DFT results

[PW91] Rb2SnF6 in P-3m1, (11-20) surface, 9.3 Å film: surface formation energy = 0.34 J/m²
[PBE+D3(BJ)] LiInO2 in I41/amd, no. 141, (001)-oriented surface, 4.8 Å film: ionization energy = 5.28 eV
[DFT (PBE)] Ni, (001)-oriented surface, 6.9 Å film: average DOS within approximately ±0.2 eV of the Fermi level = 1.763 states/eV per atom, spin polarization P close to the Fermi level = -82.68 %, largest local magnetic moment (spin contribution) = 0.760 μB
[DFT (PBE)] HgZnS2 in R3m, no. 160, (11-20)-oriented surface, 5.9 Å film: surface formation energy = 0.37 J/m²
[DFT (PBEsol)] SnSi5C6 in P3m1, no. 156, P_C defect (site 6 of 6), 1 in 24: substitution energy E_sub = 2.78 eV
[LDA+U] CuCrS2 in R3m, no. 160: largest local magnetic moment (spin contribution) = 3.099 μB; vs experimental value: ordered moment = 2.37 μB (for Cr, by neutron diffraction)
[PBE+D3(BJ)] Sn3GeS8 in P2/m, sheet, 1 layer: energy of cleavage = 0.33 J/m²
[SevenNet-l3i5 (machine-learned potential)] BaAu2PbO4 in C2/m, no. 12, (010)-oriented surface, 7.6 Å film: surface formation energy = 0.29 J/m²